Computed values

[GGA-PBE] wurtzite CdSe (space group P63mc), +3% uniaxial strain along [11-20], other dimensions held (remark: without LO-TO splitting): top optical phonon = 168 cm-1
[PET-OMat-S (machine-learned potential)] NbCoAl2 (space group I-4m2) (remark: without LO-TO splitting): top optical phonon = 373 cm-1
[PET-MAD-S 1.6 (machine-learned potential)] tetragonal Ge4 Sn1 (space group I-4m2) (remark: without LO-TO splitting): top optical phonon = 270 cm-1
[GGA-PBE] WZ AlAs (remark: without LO-TO splitting): top optical phonon = 350 cm-1; vs observed: AlAs (zinc blende, F-43m): highest zone-centre phonon 363 cm⁻¹ (Raman)